{"formula": "PtN2O2", "sg": "R-3m", "case": "+1.5% biaxial strain in the (0001) plane", "xc": "r2SCAN+D3(BJ)", "minimum optical phonon frequency ω_min at the Γ point (imaginary modes negative) [cm^-1]": 61.94}
{"formula": "NbIr2", "sg": "No. 139", "xc": "BLYP", "DOS near EF (about ±0.2 eV) [states/eV per atom]": 1.529, "average band velocity magnitude at EF [10⁵ m/s]": 2.477}
{"formula": "A15 Mo3Sn", "sg": "Pm-3n", "xc": "DFT-PBEsol", "highest zone-center phonon frequency of the computed cell [cm^-1]": 244.1, "ν_VRH": 0.296, "polycrystalline longitudinal elastic wave velocity vl [km/s]": 6.071, "transverse wave speed cT in a polycrystalline solid [km/s]": 3.268, "ΘD (elastic) [K]": 428.8}
{"formula": "Au3BiSe4", "sg": "No. 12", "case": "lattice fixed to that of Ag3BiSe4", "xc": "PET-OMAD-S (machine-learned potential)", "minimum optical phonon frequency ω_min at the Γ point (imaginary modes negative) [cm^-1]": -94.20}
{"formula": "Mg2Ge", "sg": "No. 189", "xc": "DFT-PBEsol", "remark": "without LO-TO splitting", "top zone-centre optical mode [cm^-1]": 306}
{"formula": "Y3PTe2", "sg": "No. 164", "xc": "DFT (r2SCAN)", "intrinsic resistivity at 300 K [μΩ cm]": 38.0}
{"formula": "Y4RuCo", "sg": "No. 97", "xc": "MS0", "DOS near EF (about ±0.4 eV) [states/eV per atom]": 0.992}
{"formula": "Sr2PtAl", "sg": "No. 160", "case": "under uniaxial strain of -1% in the [11-20] direction", "xc": "DFT (r2SCAN)", "lattice parameter a [Å]": 4.347, "c lattice constant [Å]": 25.16, "density [g/cm3]": 4.847, "avg. NN distance rNN [Å]": 2.899, "shortest bond length from Al to its first coordination sphere [Å]": 2.495, "distance from aluminum to the furthest atom in its first coordination sphere [Å]": 2.508}
{"formula": "NdNi4In", "sg": "No. 216", "case": "lattice fixed to that of NdNi4Cd", "xc": "DFT-PBEsol", "largest atomic spin magnetic moment [μB]": 3.017}
{"formula": "LaCu2B2C", "sg": "No. 139", "case": "lattice fixed to that of LaIr2B2C", "xc": "HISS", "DOS near EF (about ±0.2 eV) [states/eV per atom]": 0.282}
{"formula": "Cu2Sb-type MnAlGe", "case": "-2% equibiaxial strain in (110)", "observed": "unstrained MnAlGe (P4/nmm): volume 15.15 Å³/atom (diffraction)", "xc": "HSE12", "remark": "doubtful", "average volume per atom [Å3/atom]": 16.4}
{"formula": "B11 TiCu", "case": "-1.5% equibiaxial strain in (110)", "observed": "unstrained TiCu (P4/nmm): volume 14.22 Å³/atom (diffraction)", "xc": "r2SCAN+D3(BJ)", "average volume per atom [Å3/atom]": 13.5}
{"formula": "PtAuGa", "sg": "No. 194", "xc": "MACE-MPA-0 (machine-learned potential)", "minimum optical phonon frequency ω_min at the Γ point (imaginary modes negative) [cm^-1]": -28.25}
{"formula": "Ba2AlTaO6", "sg": "Fm-3m", "xc": "SG4", "εs": 22.8}
{"formula": "Zr2Te3SeCl4", "sg": "Cm", "xc": "PET-MAD-S 1.6 (machine-learned potential)", "average volume per atom [Å3/atom]": 30.3}
{"formula": "Hg4MgS4Se", "sg": "R3m", "xc": "HISS", "electron band mass [m_0]": 0.11}
{"formula": "BaSr3Pd", "sg": "No. 107", "xc": "SCAN+rVV10", "ΔHf [eV per atom]": -0.31}
{"formula": "BaRuAsO6", "sg": "No. 149", "xc": "DFT (r2SCAN)", "remark": "not the ground state", "minimum optical phonon frequency ω_min at the Γ point (imaginary modes negative) [cm^-1]": 93.62}
{"formula": "K2BeO2", "sg": "I4/mmm", "xc": "DFT-PBEsol", "minimum optical phonon frequency ω_min at the Γ point (imaginary modes negative) [cm^-1]": 83.85, "mean electronic dielectric constant ε∞": 2.618, "orientation-averaged phonon thermal conductivity at 300 K [W/(m·K)]": 3.384, "κ_lat ⊥ c at 300 K [W/(m·K)]": 3.725, "lattice thermal conductivity κL along c at 300 K [W/(m·K)]": 2.702, "isotropic average of the lattice thermal conductivity tensor at 300 K in the absence of isotopic disorder [W/(m·K)]": 3.401}
{"formula": "Sr2ThLi2Se5", "sg": "C2/m", "xc": "DFT (r2SCAN)", "density [g/cm3]": 5.134, "avg. NN distance rNN [Å]": 2.772, "lattice parameter a [Å]": 14.03, "b [Å]": 4.226, "c lattice constant [Å]": 10.41, "lattice angle β of the conventional cell [degrees]": 121.3}
{"formula": "InClBr2", "sg": "Cm", "xc": "HSE06+BSE", "binding energy of the first direct exciton [eV]": 0.910, "lowest optically allowed excitonic transition energy [eV]": 3.220, "real part of the complex refractive index at 589 nm with excitonic effects": 2.084}
{"formula": "AcCuOTe", "sg": "No. 129", "xc": "DFT-PBEsol", "remark": "doubtful", "mean electronic dielectric constant ε∞": 8.670, "n_avg (long-wavelength limit, mean over directions)": 2.944}
{"formula": "HgPbSe", "sg": "No. 156", "xc": "PBEsol+D3(BJ)", "remark": "doubtful: it includes the strain energy of another functional's geometry", "ΔHf [eV per atom]": -0.19}
{"formula": "PdAl2", "sg": "Fm-3m", "xc": "DFT (r2SCAN)", "remark": "doubtful", "DOS near EF (about ±0.4 eV) [states/eV per atom]": 0.318}
{"formula": "Cs2BaCaZnSe4", "sg": "No. 8", "case": "(010) biaxial strain, ε∥ = +3%, ε⊥ = 0", "xc": "DFT (r2SCAN)", "mean electronic dielectric constant ε∞": 3.948, "n_avg (long-wavelength limit, mean over directions)": 1.987}
{"formula": "InAlO3", "sg": "No. 161", "xc": "DFT-PBEsol", "average volume per atom [Å3/atom]": 10.2}
{"formula": "IrWO4", "sg": "I41md", "xc": "DFT-PBEsol", "second-order elastic constant C33 [GPa]": 478.9, "second-order elastic constant C44 [GPa]": 81.79, "ν_VRH": 0.367, "polycrystalline longitudinal elastic wave velocity vl [km/s]": 5.875, "transverse wave speed cT in a polycrystalline solid [km/s]": 2.693, "ΘD (elastic) [K]": 406.6}
{"formula": "LuIr4Au", "sg": "No. 216", "xc": "r2SCAN+rVV10", "DOS near EF (about ±0.2 eV) [states/eV per atom]": 1.012}
{"formula": "MgNb2Rh3", "sg": "P4/mmm", "xc": "hybrid DFT (HSE06)", "remark": "doubtful: it includes the strain energy of another functional's geometry", "ΔHf [eV per atom]": -0.58}
{"formula": "Cu3TaS3Te", "sg": "No. 160", "xc": "PET-MAD-S 1.6 (machine-learned potential)", "Hill shear modulus [GPa]": 24.64, "modulus of elasticity (Hill average) [GPa]": 61.32, "second-order elastic constant C11 [GPa]": 66.90, "second-order elastic constant C12 [GPa]": 20.23, "second-order elastic constant C13 [GPa]": 29.35, "second-order elastic constant C33 [GPa]": 69.51}
{"formula": "NaGaAs", "sg": "No. 12", "case": "-2% equibiaxial strain in (001)", "xc": "BEEF-vdW", "total energy per atom referenced to zero strain [meV atom⁻¹]": 4.685, "average in-plane normal stress (+ tensile, − compressive) [GPa]": -1.450}
{"formula": "Ac4N2TeSeI2", "sg": "Cm", "xc": "DFT-PBEsol", "remark": "doubtful", "εs": 14.1}